DFT results

sodium telluride (Na2Te) in No. 225 / PET-OMAD-S (machine-learned potential) / shear modulus (Hill average): 9.51 GPa / Young's modulus (Hill average): 24.46 GPa / elastic constant C11: 30.91 GPa / elastic constant C12: 13.19 GPa / elastic constant C44: 9.97 GPa / highest zone-centre vibration of the computed cell: 190.3 cm⁻¹
C in Fd-3m, +1% biaxial strain in the (001) plane / GGA-PBE / volume: 5.8 Å³/atom; vs experiment: unstrained C (Fd-3m): volume 5.67 Å³/atom (313 K, diffraction)
Y3TiN4 in Pm-3m / GGA-PBE (remark: doubtful) / density of states within about 0.4 eV of the Fermi level: 0.216 states/eV per atom
WNbSi4 in P4/mmm / GGA-PBEsol / bulk modulus: 207 GPa
ordered Al0.5In0.5N in No. 8 / GGA-PBE / volume: 13.2 Å³/atom
ordered Mg0.5Cd0.5Se in No. 156 / LDA+SOC / calculated smallest direct gap: 1.152 eV
matlockite-type BaFCl / HSE06@PBE / calculated smallest direct gap: 6.822 eV
rock-salt cesium chloride / GGA-PBE / Poisson's ratio (Hill average): 0.276 / longitudinal speed of sound in a polycrystal: 2.585 km/s / transverse speed of sound in a polycrystal: 1.438 km/s / elastic Debye temperature: 133.6 K; vs experiment: CsCl (CsCl type, Pm-3m): longitudinal speed of sound 2.809 km/s (298 K, Hill average from single-crystal constants, ultrasonic pulse), transverse speed of sound 1.594 km/s (286 K, Hill average from single-crystal constants, ultrasonic pulse), Debye temperature 159.6 K (293 K, from elastic constants, Hill average from single-crystal constants); CsCl (cubic, Pm-3m): Poisson's ratio 0.27 (polycrystal, 293 K)
hawleyite (cadmium sulfide) / GGA-PBE / hole mass (harmonic mean over directions): 0.282 m_e / shear modulus (Hill average): 17.37 GPa / Young's modulus (Hill average): 47.03 GPa / elastic constant C11: 66.58 GPa / elastic constant C12: 47.09 GPa; vs experiment: CdS (hexagonal, P63mc): shear modulus 15 GPa (293 K, polycrystal average from single-crystal data), Young's modulus 42 GPa (polycrystal, 293 K); CdS (phase not stated): hole mass 0.81 m_e (1.7 K, cyclotron resonance)
SrMg2N2 in No. 164, +1.6% uniaxial deformation along [11-20] / PET-MAD-S 1.6 (machine-learned potential) / energy relative to the unstrained cell: 1.812 meV/atom / uniaxial stress, positive in tension: 2.537 GPa
B20 PtGa / GGA-PBEsol (remark: without LO-TO splitting) / highest zone-center phonon frequency: 229 cm-1
GaAl2BN4 in No. 121, biaxially strained by -0.8% in the (100) plane / rVV10 / hole mass (harmonic mean over directions): 0.611 m_e
face-centered cubic rhenium / PET-OMAD-S (machine-learned potential) / volume: 14.6 Å³/atom; vs experiment: Re (P63/mmc): volume 14.71 Å³/atom (diffraction)
BeHgS2 in R3m, +3.6% uniaxial strain along [0001] / GW (G0W0@PBE) / calculated band gap: 1.23 eV
HfPtSi in No. 216 / RPBE (remark: without LO-TO splitting) / highest zone-center phonon frequency: 248 cm-1
wurtzite ZnS in P63mc, +0.75% biaxial strain in the (0001) plane / LDA / energy relative to the unstrained cell: 1.117 meV/atom / mean in-plane stress, positive in tension: 1.256 GPa